perovskite YGaO<sub>3</sub>, Cd<sub>Y</sub>, sublattice concentration 1/8 / r2SCAN / a-axis lattice constant: 5.542 Å / lattice constant b: 7.540 Å / c: 5.283 Å / mean distance between the dopant and its 8 nearest neighbours: 2.498 Å / lattice volume change on a per-atom basis: 0.151 %
Ga<sub>4</sub>As<sub>3</sub>Sb in P1 / r2SCAN / a-axis lattice constant: 4.079 Å / lattice constant b: 7.067 Å / c: 14.05 Å
V<sub>2</sub>GaC in P6<sub>3</sub>/mmc, Hf<sub>Ga</sub>, sublattice concentration 1/8 / r2SCAN / a-axis lattice constant: 2.909 Å / c: 13.05 Å / mean distance between the dopant and its 12 nearest neighbours: 2.859 Å / lattice volume change on a per-atom basis: 1.595 %
Ti<sub>4</sub>WAl<sub>2</sub>C<sub>3</sub> in R3m / r2SCAN / a-axis lattice constant: 3.045 Å / c: 48.30 Å
NaAgIn2Te4 in I-42m / PBEsol / a-axis lattice constant: 6.378 Å / c: 13.71 Å / theoretical density: 5.186 g/cm3 / mean distance to the closest neighbouring atom: 2.796 Å / mean bond length at the In site for 4-fold coordination: 2.808 Å
LaZn<sub>2</sub>In in Pmma / r2SCAN / a-axis lattice constant: 5.384 Å / lattice constant b: 4.271 Å / c: 7.758 Å / theoretical density: 7.157 g/cm3 / mean distance to the closest neighbouring atom: 2.802 Å / minimum interatomic distance: 2.628 Å
MgAl2O4 spinel in Fd-3m, Ti substituting for Al, 1 in 16 / r2SCAN / a-axis lattice constant: 8.116 Å / mean distance between the dopant and its 6 nearest neighbours: 2.036 Å / lattice volume change on a per-atom basis: 1.158 %
Bi<sub>2</sub>InS<sub>4</sub>I in C2/m / r2SCAN / a-axis lattice constant: 12.72 Å / lattice constant b: 3.955 Å / c: 9.881 Å
LaScGa2 in P4/mmm / r2SCAN / a-axis lattice constant: 3.550 Å / c: 7.123 Å
SmOBr in P4/nmm / PBEsol / a-axis lattice constant: 3.897 Å / c: 7.946 Å / theoretical density: 6.778 g/cm3 / mean distance to the closest neighbouring atom: 2.571 Å / minimum interatomic distance: 2.273 Å; vs experimental value: a = 3.95 Å (PbFCl type), density 6.616 g/cm³
GeBi<sub>4</sub>Te<sub>7</sub> in P-3m1 / r2SCAN+rVV10 / a-axis lattice constant: 4.360 Å / c: 24.42 Å; vs experimental value: a = 4.36 Å (GeSb4Te7 type, trigonal)
hafnon (HfSiO<sub>4</sub>), Cu<sub>Hf</sub>, sublattice concentration 1/8 / r2SCAN / a-axis lattice constant: 6.547 Å / c: 6.008 Å / mean distance between the dopant and its 8 nearest neighbours: 2.229 Å / lattice volume change on a per-atom basis: -0.444 %
CsRb<sub>2</sub>IrO<sub>4</sub> in I-4m2 / r2SCAN / a-axis lattice constant: 6.604 Å / c: 7.686 Å
BaAuSn in Cmcm / PBEsol / a-axis lattice constant: 4.699 Å / c: 9.724 Å / theoretical density: 8.142 g/cm3 / mean distance to the closest neighbouring atom: 3.010 Å / mean bond length at the Ba site for 12-fold coordination: 3.636 Å
Sc2Ru3Co in R-3m / r2SCAN / a-axis lattice constant: 5.128 Å / c: 12.28 Å
Cs2SrMgBi2 in P-4m2, Ag substituting for Mg, 1 in 4 / r2SCAN / a-axis lattice constant: 5.397 Å / c: 9.125 Å / mean distance between the dopant and its 4 nearest neighbours: 3.303 Å / lattice volume change on a per-atom basis: -0.381 %
Sc3TiPd4 in Fmmm / PBEsol / a-axis lattice constant: 6.486 Å / lattice constant b: 6.536 Å / c: 12.79 Å / theoretical density: 7.454 g/cm3 / mean distance to the closest neighbouring atom: 2.777 Å / mean bond length at the Pd site for 14-fold coordination: 2.989 Å
Y6ZnTe3S2 in C2/m, Se substituting for S, 1 in 6 / r2SCAN / a-axis lattice constant: 7.186 Å / lattice constant b: 12.42 Å / c: 7.418 Å / mean distance between the dopant and its 6 nearest neighbours: 2.907 Å / lattice volume change on a per-atom basis: 0.711 %
KTlTe5 in Cm, Pb substituting for Tl, 1 in 4 / r2SCAN / a-axis lattice constant: 11.19 Å / lattice constant b: 9.007 Å / c: 5.635 Å / mean distance between the dopant and its 9 nearest neighbours: 3.723 Å / lattice volume change on a per-atom basis: -1.005 %
CaPtAl2 in R3m, Cd substituting for Ca, 1 in 8 / r2SCAN / a-axis lattice constant: 4.310 Å / c: 15.73 Å / mean distance between the dopant and its 11 nearest neighbours: 3.182 Å / lattice volume change on a per-atom basis: -1.683 %
Mg<sub>4</sub>SeTe<sub>3</sub> in R3m, Br<sub>Se</sub>, sublattice concentration 1/4 / r2SCAN / a-axis lattice constant: 4.515 Å / c: 43.81 Å / mean distance between the dopant and its 4 nearest neighbours: 2.860 Å / lattice volume change on a per-atom basis: 1.570 %
CsLiCl<sub>2</sub> in P4/nmm, Se<sub>Cl</sub> (6-fold site), sublattice concentration 1/16 / r2SCAN / a-axis lattice constant: 4.922 Å / c: 9.542 Å / average distance from the dopant site to its nearest neighbor: 2.550 Å / lattice volume change on a per-atom basis: 1.249 %
NiAs-type TiSe in P6<sub>3</sub>/mmc, In<sub>Ti</sub>, sublattice concentration 1/18 / r2SCAN / a-axis lattice constant: 3.446 Å / c: 6.847 Å / mean distance between the dopant and its 6 nearest neighbours: 2.855 Å / lattice volume change on a per-atom basis: 2.618 %
Au<sub>6</sub>Ag<sub>2</sub>Ge in Cmmm / r2SCAN / a-axis lattice constant: 7.993 Å / lattice constant b: 14.19 Å / c: 2.841 Å
HfTa<sub>3</sub>V<sub>8</sub> in P3m1 / r2SCAN / a-axis lattice constant: 5.092 Å / c: 8.113 Å
Mg2Si in Pnma / r2SCAN / a-axis lattice constant: 6.996 Å / lattice constant b: 4.195 Å / c: 7.991 Å
Hf<sub>6</sub>NbC<sub>7</sub> in R-3m / r2SCAN / a-axis lattice constant: 3.263 Å / c: 55.98 Å
U2RuC2 in I4/mmm / PBEsol / a-axis lattice constant: 3.398 Å / c: 12.31 Å; vs experimental value: c = 12.57 Å (filled MoSi2 type)
Ca<sub>3</sub>Cu<sub>2</sub>Mn<sub>2</sub>As<sub>4</sub> in P-3m1 / r2SCAN / a-axis lattice constant: 4.181 Å / c: 14.94 Å
Ta2MoPt in P4/mmm / r2SCAN / a-axis lattice constant: 3.275 Å / c: 6.211 Å / theoretical density: 16.28 g/cm3 / mean distance to the closest neighbouring atom: 2.775 Å / mean bond length at the Ta site for 14-fold coordination: 2.973 Å
LaCuIn in P-62m / r2SCAN / a-axis lattice constant: 7.593 Å / c: 4.243 Å / theoretical density: 7.460 g/cm3 / mean distance to the closest neighbouring atom: 2.937 Å / minimum interatomic distance: 2.799 Å; vs experimental value: a = 7.55, c = 4.28 Å (X-ray diffraction)
KRhF6, (11-20) film, about 8 Å thick / PBEsol / a-axis lattice constant: 4.965 Å / lattice constant b: 6.523 Å / mean distance to the closest neighbouring atom: 1.977 Å / thickness t measured between outermost atomic centres: 6.587 Å